Computed values

Q: What does PET-OMat-S+D3(BJ) (machine-learned potential) give for Sn3S4Se2 in Cm?
A: The V/N is 23.8 Å3/atom.

Task: estimate the CHGNet 0.3.0 (machine-learned potential) result for β-ThCl4.
Answer: V/N 29.6 Å3/atom
When ThCl4 (I41/amd) is measured, the volume is 26.88 Å³/atom (diffraction).